- RhPt8Pd2 (space group C2/m): HSE12s calculated energy band gap 0.00 eV
- Ba2Cu2O3, (100) thin film, ~13 Å thick, indexed on the ordered crystal's axes, outermost Ba replaced by Ca: HISS CBM depth below vacuum 1.95 eV
- Pt2SnSi2 (space group P63/mmc): BEEF-vdW density of states within about 0.4 eV of the Fermi energy 0.326 states/eV per atom
- CaMg6Cu6 (space group C2/m), Zn substituting for Cu (site 2 of 2), 1 in 12: LDA density of states within about 0.4 eV of the Fermi energy 0.408 states/eV per atom
- TaSnSSe3, Bi substituting for Se (next to 1 Sn and 2 Ta) in a sheet, 8.33% Bi: PBEsol density of states within about 0.4 eV of the Fermi energy 0.287 states/eV per atom
- NiSeO3 (space group Pnma), (100) surface, 11.7 Å thick layer: HISS (remark: not the ground state) net magnetic moment μ 0.40 μB per atom
- YVO4 (space group C2/c), W substituting for Y, 1 in 4: HSE06 (remark: doubtful) calculated widest DOS gap near the Fermi level EF 0.828 eV [experimental value: undoped YVO4 (zircon, I41/amd): band gap 3.8 eV (single crystal, optical absorption and reflectance)]
- YScGa (space group P4/nmm), (100) surface, 12.7 Å thick layer: HSE06 work function Φ 2.90 eV
- Nb2Si25C27 (space group I-4m2), middle pair: r2SCAN pair interaction energy E_int (negative values indicate attraction) -0.172 eV
- Zr6C5 (space group C2/m), (110) surface, 14.2 Å thick layer: r2SCAN density of states within about 0.2 eV of the Fermi energy 0.378 states/eV per atom
- SrCa3Ge2S8 (space group C2): r²SCAN0 (remark: doubtful: it includes the strain energy of another functional's geometry) ΔE_mix vs. Fddd Ca2GeS4 and Fddd Sr2GeS4 2.622 meV per atom
- V5RhPt4 (space group P4/mmm), (110) surface, 7.6 Å thick layer: r2SCAN surface energy 2.87 J/m^2
- Cd4HgSTe4 (space group R3m), (11-20) surface, 9.0 Å film: HISS (remark: doubtful: it includes the strain energy of another functional's geometry) surface energy 0.22 J/m^2
- YNi4Sn6 (space group I-42m), (001) surface, 4.6 Å film: HSE06 (remark: doubtful: it includes the strain energy of another functional's geometry) surface energy 0.97 J/m^2
- ZrPdIn5 (space group P4/mmm), V_Pd⁰, relative to the pure elements, supercell of 28 atoms: PBEsol formation energy E_f 1.43 eV
- Mg5CdLa8Ge2 (space group I4/mmm): r2SCAN density of states within about 0.4 eV of the Fermi energy 0.887 states/eV per atom, ΔE_mix vs. P4/mmm Mg3La4Ge and P4/mmm Cd3La4Ge 0.454 meV per atom